Formula, Symmetry, Functional, Lattice constant a [Å], Density [g/cm³], Mean distance to the nearest neighbour [Å], Shortest distance between two atoms [Å], lab value
RuTe₂, Pa3̄, PBEsol, 6.399, 9.031, 2.647, 2.647, "a = 6.391 Å (diffraction), density = 9.066 g/cm³ (pyrite)"